{"compound": "lorándite TlAsS2", "method": "PBE+D3", "remark": "D3 may have made this false", "lattice parameter a [angstrom]": 6.209, "cell length b [angstrom]": 11.404, "unit-cell edge length c [angstrom]": 12.549, "β [deg]": 104.63}
{"compound": "EuCd2P2", "space_group": "P-3m1", "method": "r2SCAN+rVV10", "lattice parameter a [angstrom]": 4.315, "unit-cell edge length c [angstrom]": 7.056, "measured": "a = 4.324, c = 7.179 Å (powder X-ray diffraction)"}
{"compound": "wolframite-type indium tantalate", "method": "MS2", "lattice parameter a [angstrom]": 4.838, "cell length b [angstrom]": 5.804, "unit-cell edge length c [angstrom]": 5.160, "β [deg]": 91.33, "measured": "a = 4.829, b = 5.779, c = 5.159 Å (powder XRD, on the paper's own axes)"}
{"compound": "InSb2Se4Br", "space_group": "C2/m, no. 12", "method": "vdW-DF3-opt2", "lattice parameter a [angstrom]": 20.828, "cell length b [angstrom]": 4.033, "unit-cell edge length c [angstrom]": 11.928, "β [deg]": 118.60, "measured": "a = 20.772, b = 4.002, c = 11.939 Å (293 K, X-ray diffraction, on the paper's own axes)"}
{"compound": "LiI", "space_group": "Fm-3m", "method": "AM05", "lattice parameter a [angstrom]": 5.977, "measured": "a = 6.026 Å (α, NaCl type, 298 K)"}
{"compound": "scheelite-type BaWO4", "space_group": "I41/a", "method": "vdW-DF2", "lattice parameter a [angstrom]": 5.748, "unit-cell edge length c [angstrom]": 13.048, "measured": "a = 5.64, c = 12.7 Å (tetragonal)"}
{"compound": "Cs2Hg3S4", "space_group": "Ibam", "method": "r2SCAN0", "lattice parameter a [angstrom]": 6.316, "cell length b [angstrom]": 11.691, "unit-cell edge length c [angstrom]": 14.536, "measured": "a = 6.278, b = 11.601, c = 14.431 Å (293 K, diffraction, on the paper's own axes)"}
{"compound": "Mo (molybdenum)", "space_group": "Im-3m, no. 229", "method": "r2SCAN0", "lattice parameter a [angstrom]": 3.135, "measured": "a = 3.147 Å (body-centred cubic)"}
{"compound": "rock-salt AgBr", "space_group": "Fm-3m", "method": "PBEsol", "lattice parameter a [angstrom]": 5.675, "measured": "a = 5.77 Å (fcc)"}
{"compound": "CeNiC2", "space_group": "Amm2, no. 38", "method": "PBE", "lattice parameter a [angstrom]": 3.837, "cell length b [angstrom]": 4.540, "unit-cell edge length c [angstrom]": 6.004, "measured": "a = 3.875, b = 4.548, c = 6.16 Å (orthorhombic CeNiC2-type, 300 K, Amm2 setting, powder XRD, on the paper's own axes)"}
{"compound": "BaFeF4", "space_group": "Cmc21", "method": "B3LYP", "lattice parameter a [angstrom]": 4.297, "cell length b [angstrom]": 15.175, "unit-cell edge length c [angstrom]": 5.887, "measured": "a = 4.24 Å (on the paper's own axes)"}
{"compound": "B1 lanthanum phosphide", "method": "BLYP", "lattice parameter a [angstrom]": 6.156, "measured": "a = 6.02 Å (cubic)"}
{"compound": "RbInS2", "space_group": "C2/c, no. 15", "method": "vdW-DF-cx", "lattice parameter a [angstrom]": 11.074, "cell length b [angstrom]": 11.074, "unit-cell edge length c [angstrom]": 15.662, "β [deg]": 100.20, "measured": "a = 11.065, b = 11.064, c = 15.58 Å (single crystal, 153 K, single-crystal X-ray diffraction, on the paper's own axes)"}
{"compound": "full-Heusler LiPd2Ge", "method": "rev-vdW-DF2", "lattice parameter a [angstrom]": 6.042, "measured": "a = 6.01 Å (Heusler (L2_1A type), X-ray diffraction)"}
{"compound": "CsCl-type CsBr", "space_group": "Pm-3m", "method": "r2SCANh", "lattice parameter a [angstrom]": 4.319, "measured": "a = 4.29 Å (CsCl type (B2), 298 K)"}
{"compound": "α-GeSe", "space_group": "Pnma", "method": "r2SCAN-L", "lattice parameter a [angstrom]": 11.172, "cell length b [angstrom]": 3.791, "unit-cell edge length c [angstrom]": 4.668, "measured": "a = 10.833, b = 3.836, c = 4.395 Å (orthorhombic alpha-GeSe, single crystal, 250.7 K, Pnma setting, single-crystal XRD, on the paper's own axes)"}
{"compound": "chalcopyrite CuGaS2", "space_group": "I-42d", "method": "optB86b-vdW", "lattice parameter a [angstrom]": 5.337, "unit-cell edge length c [angstrom]": 10.567, "measured": "a = 5.36 Å (298 K)"}
{"compound": "Ru2VGe", "space_group": "Fm-3m", "method": "rev-vdW-DF2", "lattice parameter a [angstrom]": 5.994}
{"compound": "cubic rubidium calcium fluoride", "method": "LAK", "lattice parameter a [angstrom]": 4.442, "measured": "a = 4.452 Å (cubic perovskite, X-ray powder diffraction)"}
{"compound": "YAu2", "space_group": "I4/mmm, no. 139", "method": "rVV10", "lattice parameter a [angstrom]": 3.775, "unit-cell edge length c [angstrom]": 9.161, "measured": "a = 3.691, c = 8.959 Å (MoSi2 type)"}
{"compound": "Ag5IO6 (silver orthoperiodate)", "space_group": "R-3c, no. 167", "method": "PBE+D3", "lattice parameter a [angstrom]": 5.896, "unit-cell edge length c [angstrom]": 32.815, "measured": "a = 5.937, c = 32.147 Å (diffraction)"}
{"compound": "CdIn2S4 (cadmium indium sulfide)", "space_group": "Fd-3m, no. 227", "method": "LDA", "lattice parameter a [angstrom]": 10.746, "measured": "a = 10.797 Å"}
{"compound": "NaBrO3 (sodium bromate)", "space_group": "P213, no. 198", "method": "r2SCAN+D4", "lattice parameter a [angstrom]": 6.633, "measured": "a = 6.72 Å (G0_1 (NaClO3 type), diffraction)"}
{"compound": "Ba3Gd2P4S16", "space_group": "Pbcn", "method": "HSEsol", "lattice parameter a [angstrom]": 19.019, "cell length b [angstrom]": 10.222, "unit-cell edge length c [angstrom]": 12.685, "measured": "a = 19.127, b = 10.28, c = 12.648 Å (293 K, diffraction, on the paper's own axes)"}
{"compound": "fcc gold", "method": "LDA", "lattice parameter a [angstrom]": 4.047, "measured": "a = 4.078 Å (fcc, 298 K)"}
{"compound": "SbAs (antimony arsenide)", "space_group": "R3m, no. 160", "method": "r²SCAN", "lattice parameter a [angstrom]": 4.064, "unit-cell edge length c [angstrom]": 11.187, "measured": "a = 4.066, c = 10.889 Å (single crystal, 295 K, single-crystal X-ray diffraction)"}
{"compound": "InTe", "space_group": "Fm-3m", "method": "revPBE+D3", "lattice parameter a [angstrom]": 6.154, "measured": "a = 6.154 Å"}
{"compound": "D024 HfPd3", "space_group": "P63/mmc, no. 194", "method": "vdW-DF3-opt2", "lattice parameter a [angstrom]": 5.617, "unit-cell edge length c [angstrom]": 9.217, "measured": "a = 5.595, c = 9.192 Å (diffraction)"}
{"compound": "YAg", "space_group": "Pm-3m", "method": "HSE06", "lattice parameter a [angstrom]": 3.643, "measured": "a = 3.61 Å (diffraction)"}
{"compound": "ErAu2", "space_group": "I4/mmm", "method": "LAK", "lattice parameter a [angstrom]": 3.760, "unit-cell edge length c [angstrom]": 9.159, "measured": "a = 3.665, c = 8.932 Å (CaC2 type)"}
{"compound": "CsLu7S11", "space_group": "Cmce, no. 64", "method": "BEEF-vdW", "lattice parameter a [angstrom]": 15.451, "cell length b [angstrom]": 13.492, "unit-cell edge length c [angstrom]": 18.968, "measured": "a = 15.228, b = 13.357, c = 18.777 Å (293 K, diffraction, on the paper's own axes)"}
{"compound": "KV4O10", "space_group": "Cmcm", "method": "rev-vdW-DF2", "lattice parameter a [angstrom]": 3.663, "cell length b [angstrom]": 11.471, "unit-cell edge length c [angstrom]": 18.952, "measured": "a = 3.678, b = 11.612, c = 18.633 Å (diffraction, on the paper's own axes)"}